formula	symmetry	experiment	theory	result
Nb6RuZn	Pm-3	-	r²SCAN	CIELAB lightness L* 85; colour parameter a* 1; colour coordinate b* 3; chroma C* 4
PtGe2	P21/c	-	r²SCAN	dNN(Pt–Ge) 2.49 Å
V2NbB	Cmcm	-	r²SCAN	interband contribution to ε2 at 3 eV 22; interband contribution to ε2 at 5 eV 13
Sn3Pd4Ba2Sb	P-4m2	-	r²SCAN	CIELAB lightness L* 79; colour parameter a* 2; colour coordinate b* 19; chroma C* 19
AuYBaTe2Se	Cmcm	-	r²SCAN+rVV10 shifted to the HSE06 gap	calculated absorption onset relative to the band gap 0.65 eV; absorption threshold for vertical transitions at α = 10 μm⁻¹ 2.65 eV; optical absorption coefficient for vertical transitions at a wavelength of 589 nm 2.1 per μm; ideal solar cell efficiency for a 0.5 μm thick absorber with direct absorption only 15.6 %
CuTiGe	Pnma	-	r²SCAN	dNN(Cu–Ge) 2.38 Å; dNN(Ti–Ge) 2.65 Å
CuZr4Sb7	P4bm	-	r²SCAN	N_4d(EF) of Zr in states/(eV·Zr atom) 0.75; N_3d(EF) of Cu in states/(eV·Cu atom) 0.090; N_5s(EF) of Sb in states/(eV·Sb atom) 0.016; N_5p(EF) of Sb in states/(eV·Sb atom) 0.19
Al20Ti2Yb	Fd-3m	volume = 17.23 Å³/atom (298 K, diffraction)	r²SCAN	cell volume per atom 16.8 Å³/atom
Au2Cu3Pd4	C2/m	-	r²SCAN	interband contribution to ε2 at 3 eV 11; interband contribution to ε2 at 5 eV 5.3
Cu3AsF12	Im-3m	-	r²SCAN	electron occupation of the 3d subshell per copper atom 8.9; mean energy of the filled copper 3d states measured from the Fermi level -2.62 eV; electron occupation of the 4s subshell per arsenic atom 0.6; mean energy of the filled arsenic 4s states measured from the Fermi level -11.87 eV; electron occupation of the 4p subshell per arsenic atom 0.9; mean energy of the filled arsenic 4p states measured from the Fermi level -8.08 eV
Pd4InSn12	Im-3	-	r²SCAN	dNN(Pd–Sn) 2.67 Å; dNN(In–Sn) 3.56 Å
SbPO4	P21/m	-	r²SCAN with spin–orbit coupling	SOC-induced valence-band spin splitting 0.00 meV; coefficient α of the SOC-induced valence-band spin splitting 0.00 eV Å; spin-splitting energy ΔE (CB) 0.00 meV; spin-splitting parameter α of the conduction band 0.00 eV Å